Calculated properties

When Sc2Al (P63/mmc) is calculated with PBEsol, the E_form is -0.36 eV per atom. When Se_Bi in zinc-blende GaBi (doped with 25% selenium) is calculated with PBEsol (remark: doubtful), the D(E) averaged from about 0.4 eV below to about 0.4 eV above E_F is 0.256 states/eV per atom. When Co_Ti in Sr2TiNbO6 (P4/mmm, No. 123) (1 out of 4) is calculated with LDA, the a-axis length is 5.530 Å, the cell parameter along the c axis is 3.941 Å, the mean dopant–neighbour distance over the 6 closest atoms is 2.000 Å and the volumetric strain based on volume per atom is -0.138 %. When NaLi6Sc (R-3m, No. 166) is calculated with r²SCAN, the D(E) averaged from about 0.4 eV below to about 0.4 eV above E_F is 0.753 states/eV per atom. When the (11-20) surface of SnCdTe2 (R-3m) (6.5 Å film) is calculated with LDA, the average nearest-neighbor distance ⟨d_NN⟩ is 2.882 Å, the height difference between the highest and lowest nuclei in the film is 4.469 Å and the minimum nearest-neighbour distance is 2.815 Å. We ran SCAN on RhCoAl2 (P4/mmm, No. 123) and found that its D(E) averaged from about 0.4 eV below to about 0.4 eV above E_F is 0.252 states/eV per atom, its degree of spin polarisation around E_F is 37.42 % and its highest spin magnetic moment among all atomic sites is 0.578 Bohr magnetons. When a neutral Si-on-Ge antisite in GeSiCSn (P3m1) (36-atom cell, from the pure elements) is calculated with PBEsol (remark: doubtful: it includes the strain energy of another functional's geometry), the E_form is -0.03 eV. We ran WC on the (11-20) facet of In3NPSb (P3m1, No. 156) (film 6.1 angstroms in thickness) (remark: doubtful: it includes the strain energy of another functional's geometry) and found that its surface formation energy is 0.47 J m⁻². When the (110) facet of FeRu (P4/mmm, No. 123) (film 3.6 angstroms in thickness) is calculated with PBEsol (remark: doubtful), the D(E) averaged from about 0.2 eV below to about 0.2 eV above E_F is 2.204 states/eV per atom. We ran r²SCAN on the (110) facet of zinc-blende AlN (film 12.4 angstroms in thickness) and found that its average nearest-neighbor distance ⟨d_NN⟩ is 1.854 Å, its height difference between the highest and lowest nuclei in the film is 10.77 Å and its minimum nearest-neighbour distance is 1.779 Å. As measured, MgZn2O3 (alloy, P63mc) has a band gap of 3.99 eV (film, optical transmission). We ran HSE06@PBE on MgZn2O3 (Pmm2) and found that its calculated maximum gap around the Fermi energy is 3.149 eV and its calculated highest occupied to lowest unoccupied eigenvalue gap is 3.149 eV. We ran PBE on In5GaPSb2As3 (Cm, No. 8) and found that its formation energy referenced to the Cm phases of In5GaPSb5 and In5GaPAs5 is 10.31 meV per atom. We ran r²SCAN on the (11-20) surface of SnGe4Si (P3m1) (4.1 Å film, hydrogen-capped) and found that its calculated lowest direct band-gap energy E_dir is 2.282 eV. When a freestanding sheet of ScHO2 (Cmc21, No. 36) (2 layers thick) is calculated with LDA, the ionization potential is 5.57 eV. When a freestanding sheet of TaMo3Se5S3 is calculated with PBE (remark: doubtful), the D(E) averaged from about 0.4 eV below to about 0.4 eV above E_F is 0.366 states/eV per atom. When TiTaSi4 (F222, No. 22) is calculated with PET-OMat-S (machine-learned potential), the volume per atom is 14.4 Å^3/atom.